Calculated properties

Compound & Symmetry & Case & Functional & Remark & Result & expt. \\
\hline
nevskite (BiSe) & P-3m1 & -1.5% biaxial strain in the (0001) plane & PBE+D3(BJ) & - & volume 28.8 Å3/atom & unstrained BiSe (Fm-3m): volume = 26.87 Å³/atom (diffraction) \\
Ba$_{3}$NP & No. 221 & - & DFT (PBEsol) & - & volume 30.9 Å3/atom & - \\
molybdenum niobium chromium nitride (Mo$_{3}$Nb$_{2}$Cr$_{3}$N$_{8}$) & No. 6 & - & MACE-MPA-0 (machine-learned potential) & not the ground state; doubtful: it relaxed to a cell whose proportions differ from the given one's by over 8% & wavenumber of the lowest-lying optical phonon at the Brillouin zone centre (negative if imaginary) 63.67 cm^-1 & - \\
Ga & No. 220 & - & PET-OMat-S (machine-learned potential) & - & volume 19.0 Å3/atom & Ga (Cmcm): volume = 18.63 Å³/atom (220 K, diffraction) \\
SiGe$_{7}$ & No. 215 & -0.8% biaxial strain in the (111) plane & DFT-LDA & - & calculated energy band gap 0.33 eV & - \\
H$_{2}$CdO$_{2}$ & No. 164 & -2.4% biaxial strain in the (0001) plane, other dimensions held & PET-OMAD-S+D3(BJ) (machine-learned potential) & without LO-TO splitting & highest Γ-point phonon frequency 3637 cm^-1 & unstrained H2CdO2 (P-3m1): highest zone-centre phonon = 3607 cm⁻¹ (powder, infrared absorption) \\
platinum palladium ruthenium silicide (Pt$_{2}$Pd$_{3}$RuSi$_{3}$) & No. 6 & -2.25% uniaxial strain along [100], other dimensions held & PET-OMat-S (machine-learned potential) & - & strain energy E$_{s}$ 6.527 meV/atom; uniaxial stress (tension positive) -6.443 GPa & - \\
RuCuAl4 & Cmmm & - & SevenNet-l3i5 (machine-learned potential) & without LO-TO splitting & highest Γ-point phonon frequency 415 cm^-1 & - \\
Hf$_{3}$GeO$_{8}$ & No. 65 & - & LAK & doubtful & hole eff. mass (directional harmonic avg.) 1.006 mₑ & - \\
TaW2Co2 & I4/mmm & - & MACE-MPA-0 (machine-learned potential) & - & C$_{44}$ 95.06 GPa & - \\
tin cadmium oxide (SnCdO$_{2}$) & No. 99 & at 1 GPa & vdW-DF-cx & - & calculated energy band gap 0.00 eV & - \\
Sn$_{3}$GeO$_{4}$ & No. 8 & - & HSE06@PBE & - & calculated E$_{g}$^dir 2.566 eV & - \\